Computed values

AgAlSTe (space group P1), P1 order with 58% unlike pairs by SevenNet-l3i5 (machine-learned potential) → v_t (polycrystal) 1.786 km s⁻¹, Debye temperature (elastic) 201.2 K
Sc6TeO12 (space group R-3), at 4 GPa by HSE06 → a-axis lattice constant 9.192 Å, length of lattice vector c 8.678 Å, density 4.623 g/cm3, mean nearest-neighbour distance 1.982 Å, smallest first-neighbour distance of oxygen 1.905 Å, longest O–neighbour distance in the first coordination sphere 2.215 Å; vs observed: Sc6TeO12 (rhombohedral, R-3) at ambient pressure: a = 9.245, c = 8.734 Å (298 K, powder XRD)